{"compound": "InPd₆Te", "space_group": "No. 123", "system": "+2% [110] uniaxial strain", "method": "SevenNet-l3i5 (machine-learned potential)", "V/N [Å³ per atom]": 16.9}
{"compound": "Cs₂KMoF₆", "space_group": "No. 225", "method": "DD-r2SCANH", "total magnetic moment per atom [μB/atom]": 0.30}
{"compound": "C9H6FeO8", "space_group": "P-1", "system": "at 1.5 GPa", "experiment": "C9H6FeO8 (P-1) at ambient pressure: volume 11.81 Å³/atom (100 K, diffraction)", "method": "PET-MAD-S 1.6+D3(BJ) (machine-learned potential)", "V/N [Å³ per atom]": 10.3}
{"compound": "V5RhIn2", "space_group": "P-4m2", "method": "MACE-MPA-0 (machine-learned potential)", "V/N [Å³ per atom]": 15.3}
{"compound": "WMo₃", "space_group": "No. 10", "system": "+0.75% [001] uniaxial strain", "method": "PBEsol", "V/N [Å³ per atom]": 15.5}
{"compound": "Hf₂O", "space_group": "No. 136", "method": "HISS", "V/N [Å³ per atom]": 15.4}
{"compound": "Al₃S₂", "space_group": "No. 166", "method": "HSE06", "calculated band gap [eV]": 0.00}
{"compound": "FePtPdNi", "space_group": "No. 25", "system": "biaxially strained by -3.6% in the (100) plane", "method": "PBEsol", "total magnetic moment per atom [μB/atom]": 1.16}
{"compound": "IrSn", "space_group": "No. 166", "method": "MACE-MPA-0 (machine-learned potential)", "K_0 [GPa]": 166}
{"compound": "C₁₀H₈N₂", "space_group": "No. 14", "system": "under an applied pressure of 4.5 GPa", "method": "HSE06+D3", "electron band mass [m_e]": 3.42}
{"compound": "In₅Ga₃Se₈", "space_group": "No. 156", "method": "LDA", "remark": "doubtful: the gap is so narrow that the bands may be inverted", "m_h* (harmonic average over directions) [m_e]": 0.281}
{"compound": "Fe₂Ni₅Pd₅", "space_group": "No. 25", "system": "Pmm2 configuration, 67% heteroatomic pairs", "method": "PET-OMat-S (machine-learned potential)", "G_VRH [GPa]": 72.81, "Young's modulus (Voigt–Reuss–Hill average) [GPa]": 186.9, "E_rel (reference: Pmmm ordering, 67% unlike pairs) [meV atom⁻¹]": 1.832, "polycrystalline Poisson's ratio ν (Hill average)": 0.283, "longitudinal sound velocity v_l (polycrystalline) [km s⁻¹]": 4.908, "transverse wave speed c_T in a polycrystalline solid [km s⁻¹]": 2.698}
{"compound": "MgCu₂SnTe₄", "space_group": "No. 121", "method": "PBEsol", "E_form [eV per atom]": -0.27}
{"compound": "GaB₄AsSb₄", "space_group": "No. 160", "method": "PBEsol", "E_form [eV per atom]": 0.26}
{"compound": "Mg₂Hg₂SSe₃", "space_group": "No. 160", "system": "-0.75% [11̄00] uniaxial strain", "method": "HSE06", "calculated band gap [eV]": 0.92}
{"compound": "C₇H₈N₄Te", "space_group": "No. 4", "method": "rev-vdW-DF2", "remark": "doubtful", "m_h* (harmonic average over directions) [m_e]": 5.061}
{"compound": "YScO4", "space_group": "Cm", "system": "-0.5% biaxial strain in the (001) plane", "method": "SevenNet-0 (machine-learned potential)", "strain energy [meV atom⁻¹]": 0.373, "average in-plane stress (σ_xx + σ_yy)/2 (tensile > 0) [GPa]": -1.008}
{"compound": "Mg₂CuInSe₄", "space_group": "No. 1", "system": "P1 configuration, 50% heteroatomic pairs", "method": "MACE-MPA-0 (machine-learned potential)", "E_form [eV per atom]": -0.81}
{"compound": "Ni₃Au₄", "space_group": "No. 139", "system": "+2.4% [100] uniaxial strain", "method": "OFR2", "N(E) within ~0.2 eV of E_F [states/eV per atom]": 0.851, "spin polarization around the Fermi energy [%]": -34.03, "largest on-site spin moment [Bohr magnetons]": 0.521}
{"compound": "MnFe6", "space_group": "C2/m", "system": "+3% uniaxial strain along [010]", "method": "r2SCAN", "remark": "not the ground state; doubtful: it relaxed to a cell whose proportions differ from the given one's by over 8%", "total magnetic moment per atom [μB/atom]": 2.91}
{"compound": "KTiSe₂", "space_group": "No. 15", "system": "lattice fixed to that of RbTiSe₂", "method": "LAK", "largest on-site spin moment [Bohr magnetons]": 0.890}
{"compound": "PdCoCu₄", "space_group": "No. 47", "method": "PBEsol+SOC", "total magnetic moment per atom [μB/atom]": 0.25}
{"compound": "CaCe₃Se₄", "space_group": "No. 65", "method": "PBEsol", "E_form [eV per atom]": -1.82}
{"compound": "gamma-Cu3Sn", "space_group": "Fm-3m", "experiment": "Cu3Sn (Cmcm): volume 14.27 Å³/atom (293 K, diffraction)", "method": "HSEsol", "V/N [Å³ per atom]": 13.9}
{"compound": "HfTiV₂Se₂Te₆", "space_group": "No. 1", "method": "r2SCAN+D3(BJ)-ATM", "N(E) within ~0.4 eV of E_F [states/eV per atom]": 0.484, "spin polarization around the Fermi energy [%]": 53.38, "largest on-site spin moment [Bohr magnetons]": 1.740}
{"compound": "Hf₂Mn₄Al₃", "space_group": "No. 164", "system": "AFM, alternating (112̄0) planes", "method": "PBEsol", "N(E) within ~0.4 eV of E_F [states/eV per atom]": 0.891, "largest on-site spin moment [Bohr magnetons]": 1.497, "E − E_FM (FM-initialized reference) [meV per Mn atom]": 32.10}
{"compound": "La₃CoO", "space_group": "No. 221", "method": "PBEsol", "N(E) within ~0.2 eV of E_F [states/eV per atom]": 1.286, "spin polarization around the Fermi energy [%]": -16.58, "largest on-site spin moment [Bohr magnetons]": 1.558}
{"compound": "B5Al2Sb7", "space_group": "I-4m2", "method": "r2SCAN", "E_form [eV per atom]": 0.28}
{"compound": "Bi2S2Se", "space_group": "R3m", "method": "r2SCAN+D3(BJ)", "K_0 [GPa]": 35}
{"compound": "SbAs5S3Se6", "space_group": "Cm", "system": "+3% uniaxial strain along [100], other dimensions held", "method": "HSEsol", "calculated band gap [eV]": 0.87}
{"compound": "InGa₆P₄As₃", "space_group": "No. 160", "method": "PET-OMat-S (machine-learned potential)", "K_0 [GPa]": 64}
{"compound": "CsNaBi₂Ti₄O₁₂", "space_group": "No. 38", "method": "HSE06", "longest Na bond length in the first coordination shell [Å]": 2.649}